First-principles data

La3SnO [Pm-3m, cubic] | HSE12s | D(E) averaged from about 0.4 eV below to about 0.4 eV above EF 0.786 states/eV per atom
Sr2IrCd [Cm, monoclinic] | r2SCAN | D(E) averaged from about 0.4 eV below to about 0.4 eV above EF 0.591 states/eV per atom | highest Γ-point phonon frequency of the simulation cell 178.3 cm-1
TaVB4 [P6/mmm, hexagonal], 2/2 superlattice | PBEsol | D(E) averaged from about 0.4 eV below to about 0.4 eV above EF 0.369 states/eV per atom
SbN2SeS [C2/m, monoclinic] | LDA | D(E) averaged from about 0.4 eV below to about 0.4 eV above EF 0.317 states/eV per atom | G_Hill 8.36 GPa | Young's modulus (Voigt–Reuss–Hill average) 21.82 GPa | highest Γ-point phonon frequency of the simulation cell 2362 cm-1 | mixing energy relative to SbN2Se2 and SbN2S2 in the C2/m structure 0.488 meV atom⁻¹ | Poisson's ratio (Hill) 0.306
NiCu [Pmmn, orthorhombic] | HSE06 | D(E) averaged from about 0.4 eV below to about 0.4 eV above EF 0.309 states/eV per atom | spin polarisation of the electronic states near the Fermi level -24.87 % | maximum local spin moment 0.931 μ_B
Ag6BiSb [Pmm2, orthorhombic] | LDA (VWN) | D(E) averaged from about 0.4 eV below to about 0.4 eV above EF 0.300 states/eV per atom
half-Heusler MgPtSb [F-43m, cubic] | LDA | D(E) averaged from about 0.4 eV below to about 0.4 eV above EF 0.418 states/eV per atom
W3TaSi8 [P4/mmm, tetragonal] | r2SCAN+SOC | D(E) averaged from about 0.4 eV below to about 0.4 eV above EF 0.171 states/eV per atom
ScMnAu4 [P4/mmm, tetragonal] | TPSS | D(E) averaged from about 0.4 eV below to about 0.4 eV above EF 0.364 states/eV per atom | spin polarisation of the electronic states near the Fermi level 1.74 % | maximum local spin moment 3.970 μ_B
Ga2B2AsBi3 [C2, monoclinic] | LAK | D(E) averaged from about 0.4 eV below to about 0.4 eV above EF 0.026 states/eV per atom
WOCl3 [Cmcm] | r2SCAN | D(E) averaged from about 0.4 eV below to about 0.4 eV above EF 0.576 states/eV per atom
Ga6Sb3Se2S [C2/m] | HSE06 | D(E) averaged from about 0.4 eV below to about 0.4 eV above EF 0.309 states/eV per atom
WMoC2 [P-6] | HSE06 | D(E) averaged from about 0.4 eV below to about 0.4 eV above EF 0.163 states/eV per atom
Rh3Cu6InSn2 [C2/m], +4.5% shear strain between [010] and [100] | HISS | D(E) averaged from about 0.4 eV below to about 0.4 eV above EF 0.314 states/eV per atom | E_strained − E_unstrained 4.914 meV atom⁻¹ | shear stress τ 2.430 GPa
LaYBiSe [Cm] | r2SCAN | D(E) averaged from about 0.4 eV below to about 0.4 eV above EF 0.439 states/eV per atom | highest Γ-point phonon frequency of the simulation cell 165.5 cm-1
molybdenum(IV) sulfide [R-3m, rhombohedral] | r2SCAN | D(E) averaged from about 0.4 eV below to about 0.4 eV above EF 0.443 states/eV per atom
Mg3Pt6CoNi2 [C2/m] | r2SCAN+rVV10 | D(E) averaged from about 0.4 eV below to about 0.4 eV above EF 0.558 states/eV per atom | spin polarisation of the electronic states near the Fermi level -40.73 % | maximum local spin moment 2.281 μ_B | mixing energy relative to MgPt2Ni and MgPt2Co in the Cmmm structure -7.480 meV atom⁻¹
SnSi7C2Ge6 [Imm2, orthorhombic] | LDA | D(E) averaged from about 0.4 eV below to about 0.4 eV above EF 0.197 states/eV per atom
dicobalt boride [I4/mcm, tetragonal] | r2SCAN | D(E) averaged from about 0.4 eV below to about 0.4 eV above EF 0.647 states/eV per atom | spin polarisation of the electronic states near the Fermi level -60.09 % | maximum local spin moment 1.437 μ_B [experimental value: ordered moment 0.764 μB (for Co, saturation magnetization)]
NiCu5 [C2/m] | r2SCAN+rVV10 | D(E) averaged from about 0.4 eV below to about 0.4 eV above EF 0.425 states/eV per atom
ZrTi [P-6m2, hexagonal], 1/1 superlattice | WC | D(E) averaged from about 0.4 eV below to about 0.4 eV above EF 1.298 states/eV per atom
CGe2Pb3Si2 [Cm, monoclinic] | r2SCAN | D(E) averaged from about 0.4 eV below to about 0.4 eV above EF 0.123 states/eV per atom | highest Γ-point phonon frequency of the simulation cell 676.5 cm-1 | mixing energy relative to CGe2Si5 and CGe2Pb5 in the I-42m structure 131.8 meV atom⁻¹
Ta5NbSi4 [P4/m] | optB88-vdW | D(E) averaged from about 0.4 eV below to about 0.4 eV above EF 0.547 states/eV per atom | mixing energy relative to Nb3Si2 and Ta3Si2 in the P4/mbm structure 7.280 meV atom⁻¹
MgCd2InPd6Si2 [R3m, rhombohedral] | mBEEF | D(E) averaged from about 0.4 eV below to about 0.4 eV above EF 0.341 states/eV per atom
PdPtZn10 [C2/m, monoclinic] | HISS | D(E) averaged from about 0.4 eV below to about 0.4 eV above EF 0.199 states/eV per atom
BaAu5 [P6/mmm] | r2SCAN | D(E) averaged from about 0.4 eV below to about 0.4 eV above EF 0.392 states/eV per atom | highest Γ-point phonon frequency of the simulation cell 163.3 cm-1
Mg2Sc2Co [I4/mmm, tetragonal] | HSE06 | D(E) averaged from about 0.4 eV below to about 0.4 eV above EF 0.288 states/eV per atom | spin polarisation of the electronic states near the Fermi level 35.57 % | maximum local spin moment 1.755 μ_B
Ta2Ni4Al5Ge [I4/mmm, tetragonal] | PBEsol | D(E) averaged from about 0.4 eV below to about 0.4 eV above EF 0.353 states/eV per atom | G_Hill 77.83 GPa | Young's modulus (Voigt–Reuss–Hill average) 202.8 GPa | highest Γ-point phonon frequency of the simulation cell 339.4 cm-1 | mixing energy relative to TaNi2Al3 and TaNi2Ge3 in the P4/mmm structure -0.202 meV atom⁻¹ | Poisson's ratio (Hill) 0.303
Sr2PtCuP2 [Amm2] | HSE06 (remark: doubtful) | D(E) averaged from about 0.4 eV below to about 0.4 eV above EF 0.195 states/eV per atom
NbSnS4 [P2/m, monoclinic] | optB88-vdW | D(E) averaged from about 0.4 eV below to about 0.4 eV above EF 0.360 states/eV per atom | highest Γ-point phonon frequency of the simulation cell 327.2 cm-1
Mo2SSe3 [P-3m1], on the lattice of Ti2SSe3 | SOGGA11 | D(E) averaged from about 0.4 eV below to about 0.4 eV above EF 0.671 states/eV per atom
Sc4Zn3CdSn4 [Imm2, orthorhombic] | HSE06 | D(E) averaged from about 0.4 eV below to about 0.4 eV above EF 0.343 states/eV per atom